Calculated properties

With HSE, we obtain for hexagonal VCoSi (P63/mmc) a computed electronic band gap of 0.00 eV.

With GGA-PBEsol, we obtain for trigonal Ir3PtCo2 (P3m1) an enthalpy of formation of 0.08 eV per atom.

Calculations on tetragonal PdRhAl4 (P4/mmm) (superlattice, 1/1 stacking) with GGA-PBEsol yield an electronic density of states near the Fermi level (within about 0.4 eV) of 0.449 states/eV per atom.

Calculations on tetragonal TiMnCo4Sn2 (P4/nmm) (superlattice, 2/2 stacking) with PET-OMat-S (machine-learned potential) yield a VRH shear modulus G of 81.84 GPa, a Hill Young's modulus EH of 209.6 GPa, a Poisson's ratio νH in the Hill approximation of 0.281, a polycrystalline P-wave velocity of 5.562 km s⁻¹, an aggregate shear-wave velocity VS of 3.072 km s⁻¹ and a Debye temperature derived from elastic moduli of 425.0 K.

With PBEsol+SOC, we obtain for cubic Sr2FeRuO6 (Fm-3m) a computed electronic band gap of 0.00 eV.

Calculations on Sn3Pb3SeSTe4 (Pm) (1 + 1 superlattice) with PET-OMat-S (machine-learned potential) yield a Debye temperature derived from elastic moduli of 156.5 K.

With HSE, we obtain for cubic Li2YAg (F-43m) a computed electronic band gap of 0.00 eV.

Calculations on tetragonal ordered Sn0.5Ge0.5Se2 (I-4) (superlattice, 3/3 stacking) with evGW@r²SCAN yield a computed electronic band gap of 2.88 eV.

Calculations on rhombohedral Sc4Ir2CoNi (R-3m) (superlattice, 1/1 stacking) with GGA-PBEsol yield a volumetric mass density of 9.051 g/cc, a nearest-neighbor distance averaged over all atoms of 2.717 angstrom, a lattice constant a of 4.456 angstrom, a c of 21.82 angstrom, an average nearest-neighbor distance around Co (CN = 8) of 2.721 angstrom and an average nearest-neighbor distance around Ni (CN = 8) of 2.736 angstrom.

Calculations on In2Al2PNSb2 (P-4m2) (2 + 2 superlattice) with r²SCAN yield a V/N of 23.9 Å^3/atom.

With GGA-PBEsol, we obtain for orthorhombic La2Cu2Zn4SiGe (Pmm2) (superlattice, 1/1 stacking) a V/N of 18.0 Å^3/atom.

Calculations on cubic LiCoIrSi (F-43m) (superlattice, 1/1 stacking) with HSE yield a computed electronic band gap of 0.00 eV.

Calculations on tetragonal NiCo3Al2 (P4/mmm) with GGA-PBEsol yield an electronic density of states near the Fermi level (within about 0.4 eV) of 0.961 states/eV per atom, a spin polarization near the Fermi level of -46.86 % and a maximum atom-resolved spin moment of 0.929 Bohr magnetons.

Calculations on rhombohedral ordered Ta1.5Nb1.5Te (R-3) (superlattice, 2/2 stacking) with GGA-PBEsol yield an electronic density of states near the Fermi level (within about 0.4 eV) of 0.527 states/eV per atom.

Calculations on monoclinic In2NbVO8 (C2/m) (superlattice, 2/2 stacking) with r²SCAN yield a directional harmonic mean hole mass ⟨1/mh*⟩⁻¹ of 1.768 m₀.

Calculations on monoclinic Ag2InGaO4 (P2/m) (superlattice, 1/1 stacking) with mBEEF yield a directional harmonic mean hole mass ⟨1/mh*⟩⁻¹ of 0.750 m₀.

With DFT-LDA, we obtain for CrFeGe2 (Fm-3m) a V/N of 12.0 Å^3/atom.

Calculations on orthorhombic TiBrClI2 (Cmmm) (superlattice, 1/1 stacking) with rev-vdW-DF2 yield an enthalpy of formation of -1.31 eV per atom.

With HSE, we obtain for tetragonal LaAg2Al2 (I4/mmm) (remark: doubtful: it includes the strain energy of another functional's geometry) an enthalpy of formation of -0.40 eV per atom.

Calculations on tetragonal RhAl4 (I4/m) with GGA-PBEsol yield a V/N of 14.6 Å^3/atom.

With r²SCAN, we obtain for orthorhombic Nb3V3Ru2 (Amm2) (superlattice, 1/1 stacking) an electronic density of states near the Fermi level (within about 0.4 eV) of 0.686 states/eV per atom.

Calculations on LaYAs2Te2 (Pmc21) (1 + 1 superlattice) with PET-MAD-S 1.6 (machine-learned potential) yield a bulk elastic modulus of 56 GPa.

Calculations on YLuTa2N4 (P-3m1) (1 + 1 superlattice) with AM05 yield an electronic density of states near the Fermi level (within about 0.4 eV) of 0.043 states/eV per atom.

With HSE, we obtain for orthorhombic HfZr2AlN (Cmcm) an enthalpy of formation of -1.06 eV per atom.

Calculations on orthorhombic KAgBr2 (Pmmn) (superlattice, 2/2 stacking) with DFT-LDA yield an enthalpy of formation of -1.26 eV per atom.

With r²SCAN, we obtain for orthorhombic FeRuN4 (P21212) (superlattice, 2/2 stacking) an average nearest-neighbor distance around Fe (CN = 6) of 1.991 angstrom.

With r²SCAN, we obtain for orthorhombic ordered Rb0.5K0.5O (Aem2) (superlattice, 1/1 stacking) a volumetric mass density of 3.178 g/cc, a nearest-neighbor distance averaged over all atoms of 2.131 angstrom, a lattice constant a of 6.632 angstrom, a b-axis lattice constant of 6.908 angstrom, a c of 7.144 angstrom and an average nearest-neighbor distance around K (CN = 6) of 2.713 angstrom.

Calculations on SrRhNiBiSb (Pma2) (2 + 2 superlattice) with AM05 (remark: doubtful: it includes the strain energy of another functional's geometry) yield an enthalpy of formation of -0.44 eV per atom.

With HSE12, we obtain for hexagonal ordered Ta0.5Nb0.5Ir3 (P-6m2) (superlattice, 1/1 stacking) an electronic density of states near the Fermi level (within about 0.4 eV) of 0.237 states/eV per atom.

With MACE-MPA-0 (machine-learned potential), we obtain for L12 MnNi3 a V/N of 11.4 Å^3/atom. When it is measured, the volume is 11.60 Å³/atom (diffraction).

With r²SCAN, we obtain for orthorhombic RhPt2Al2 (Cmmm) an enthalpy of formation of -0.98 eV per atom.

With GGA-PBEsol, we obtain for WPtRhCo (Ama2) (1 + 1 superlattice) a computed electronic band gap of 0.00 eV.